{"compound": "InGaAl2O6", "space_group": "Pm", "method": "SevenNet-0 (machine-learned potential)", "enthalpy of formation [eV/atom]": -2.3}
{"compound": "YScInN3", "space_group": "C2/m", "system": "C2/m order with 57% unlike pairs", "method": "DFT-PBEsol", "enthalpy of formation [eV/atom]": -1.2}
{"compound": "B1 zinc telluride", "experimental value": "ZnTe (zincblende (B3), F-43m): formation enthalpy -120 kJ/mol (298 K)", "method": "WC", "enthalpy of formation [eV/atom]": -0.1}
{"compound": "HfZrNbN3", "space_group": "I4mm", "method": "DFT-PBEsol", "enthalpy of formation [eV/atom]": -1.7}
{"compound": "CsCoSi3O8", "space_group": "C2", "method": "PBE+U", "enthalpy of formation [eV/atom]": -2.8}
{"compound": "CsHgSb", "space_group": "P63/mmc", "method": "PBE+D3(BJ)", "enthalpy of formation [eV/atom]": -0.4}
{"compound": "ordered GaP0.5Sb0.5", "space_group": "P-4m2", "method": "DFT-PBEsol", "remark": "doubtful: it includes the strain energy of another functional's geometry", "enthalpy of formation [eV/atom]": -0.2}
{"compound": "In5GaN6", "space_group": "Pmm2", "method": "DFT (r2SCAN)", "enthalpy of formation [eV/atom]": -0.2}
{"compound": "TiSnS2Se2", "space_group": "Pm", "method": "PBE+D3(BJ)", "enthalpy of formation [eV/atom]": -0.8}
{"compound": "W3Ag", "space_group": "P2/m", "method": "DFT-PBE", "enthalpy of formation [eV/atom]": 0.5}
{"compound": "In3Ga2AlSb6", "space_group": "P3m1", "method": "DFT-PBE", "enthalpy of formation [eV/atom]": -0.1}
{"compound": "ordered Mg0.75Zn0.25S", "space_group": "P3m1", "method": "DFT (LDA)", "enthalpy of formation [eV/atom]": -1.3}
{"compound": "CuZnO2", "space_group": "F-43m", "method": "DFT (LDA)", "remark": "doubtful: it includes the strain energy of another functional's geometry", "enthalpy of formation [eV/atom]": -1.1}
{"compound": "TaNbW5Mo", "space_group": "R3m", "method": "optB86b-vdW", "remark": "doubtful: it includes the strain energy of another functional's geometry", "enthalpy of formation [eV/atom]": -0.1}
{"compound": "Bi2FeAlO6", "space_group": "P4/mmm", "method": "DFT-PBE", "enthalpy of formation [eV/atom]": -1.5}
{"compound": "VTiSi2", "space_group": "Cmmm", "method": "PET-OMAD-S (machine-learned potential)", "enthalpy of formation [eV/atom]": -0.5}
{"compound": "AgNi3InBi", "space_group": "P-6m2", "method": "DFT-PBE", "enthalpy of formation [eV/atom]": 0.2}
{"compound": "BaCd2P2", "space_group": "P-3m1", "method": "DFT (r2SCAN)", "enthalpy of formation [eV/atom]": -0.7}
{"compound": "RuIrCu4Al6", "space_group": "P2/m", "method": "SevenNet-0 (machine-learned potential)", "enthalpy of formation [eV/atom]": -0.4}
{"compound": "Na3Ag3FeO4", "space_group": "P63mc", "method": "PBE+U", "enthalpy of formation [eV/atom]": -1.1}
{"compound": "ordered Ge0.25Si0.75O2", "space_group": "C2", "method": "SevenNet-0+D3(BJ) (machine-learned potential)", "enthalpy of formation [eV/atom]": -2.6}
{"compound": "RuCoNiGe6", "space_group": "P3m1", "method": "DFT-PBE", "enthalpy of formation [eV/atom]": -0.1}
{"compound": "Mg5S3Se2", "space_group": "I-4m2", "method": "revTPSS", "remark": "doubtful: it includes the strain energy of another functional's geometry", "enthalpy of formation [eV/atom]": -1.4}
{"compound": "Ga6Al2SbAs7", "space_group": "P3m1", "method": "MACE-MPA-0 (machine-learned potential)", "enthalpy of formation [eV/atom]": -0.3}
{"compound": "InGaS3", "space_group": "R3c", "method": "LAK", "remark": "doubtful: it includes the strain energy of another functional's geometry", "enthalpy of formation [eV/atom]": -0.7}
{"compound": "PbCaW2S6", "space_group": "P4/mmm", "method": "SevenNet-l3i5 (machine-learned potential)", "enthalpy of formation [eV/atom]": -0.4}
{"compound": "ordered Cd0.25Zn0.75S", "space_group": "P-43m", "method": "TPSS", "remark": "doubtful: it includes the strain energy of another functional's geometry", "enthalpy of formation [eV/atom]": -0.7}
{"compound": "fergusonite yttrium tantalate", "space_group": "C2/c", "experimental value": "formation enthalpy -2067 kJ/mol (powder, 298 K, oxide melt solution calorimetry)", "method": "DFT (LDA)", "enthalpy of formation [eV/atom]": -3.8}
{"compound": "FePtNi2", "space_group": "Cmmm", "method": "MACE-MPA-0 (machine-learned potential)", "enthalpy of formation [eV/atom]": -0.1}
{"compound": "Fe2RuPd", "space_group": "P4/mmm", "method": "DFT-PBEsol", "remark": "not the ground state; doubtful: it includes the strain energy of another functional's geometry", "enthalpy of formation [eV/atom]": 0.1}
{"compound": "Ag2AlBZrO6", "space_group": "R3m", "method": "DFT-PBEsol", "enthalpy of formation [eV/atom]": -2.0}
{"compound": "ordered Hg0.5Zn0.5Se", "space_group": "P63mc", "method": "DFT-PBE", "enthalpy of formation [eV/atom]": -0.4}